Calculated properties

At the HSE12 level, the ordered CdS0.8Te0.2 (100) surface in No. 119 (film thickness 8.5 Å) shows a calculated minimum direct band gap of 2.126 eV. Experiment gives CdS0.8Te0.2 (alloy, wurtzite, P63mc) an optical gap of 2.0 eV (film, direct allowed transition, optical transmission). According to hybrid DFT (HSE06), the BaCu2Se2 (11-20) surface in No. 164 (film thickness 4.2 Å) has a calculated minimum direct band gap of 2.031 eV. In experiments on BaCu2Se2 (Pnma), the optical gap is 1.8 eV (roughly, at room temperature, by optical transmission and diffuse reflectance, on a polycrystal). At the hybrid DFT (HSE06) level, the (11-20) surface of ZrPd2O6 in P-31m (7.6 Å film) shows a calculated minimum direct band gap of 1.634 eV. According to r2SCAN+rVV10, the Pb2CdTe3 (11-20) surface in No. 164 (film thickness 11.1 Å) has a calculated minimum direct band gap of 0.938 eV. At the hybrid DFT (HSE06) level, InGaPSb in Pmm2 shows a calculated minimum direct band gap of 0.627 eV. At the hybrid DFT (HSE06) level, the ordered InCl0.6I0.4 (010) surface in No. 12 (film thickness 4.8 Å) shows a calculated minimum direct band gap of 3.319 eV. At the DFT (r2SCAN) level, the HgZn2S2Se (11-20) surface in No. 160 (film thickness 5.9 Å) shows a calculated minimum direct band gap of 2.123 eV. At the rVV10 level, a two-dimensional crystal of HgSe in No. 62 (thickness of 3 layers) shows a calculated minimum direct band gap of 0.312 eV. Measurements on bulk HgSe (F-43m) find a band gap of 0.0 eV (zero-gap material).